DFT results

Sn(SO4)F2 (P4/n)
functional: HSE06
calculated minimum direct band gap: 6.63 eV
calculated fundamental gap including spin–orbit effects: 6.54 eV

WBSe3 (R3m)
functional: HSE06+D3
calculated minimum direct band gap: 2.27 eV
calculated fundamental gap including spin–orbit effects: 1.42 eV
calculated density: 8.17 g/cm3
energy above the lowest-energy combination of other phases: 11 meV atom⁻¹

CuMgBeInTe4 (I-4)
functional: HSE06
calculated minimum direct band gap: 1.54 eV
calculated fundamental gap including spin–orbit effects: 1.29 eV

Cu2BeSiTe4 (I-4)
functional: r²SCAN
calculated minimum direct band gap: 1.11 eV

BaBe2O3 (Cmcm)
functional: r²SCAN
calculated minimum direct band gap: 5.67 eV

Cs2BeAlTiO4(AsO4) (Pc)
functional: HSE06
calculated minimum direct band gap: 5.85 eV
calculated fundamental gap including spin–orbit effects: 5.84 eV
calculated density: 3.87 g/cm3
energy above the lowest-energy combination of other phases: 25 meV atom⁻¹

Gd2O3 (Ia-3)
functional: HSE06
calculated minimum direct band gap: 5.18 eV
lab value: Gd2O3 (C2/m): optical gap 5.1 eV (roughly, at an unstated temperature, by electron energy-loss spectroscopy, on a thinned polycrystal)

ilmenite-type ZnGeO3 (R-3)
functional: r²SCAN
calculated minimum direct band gap: 3.30 eV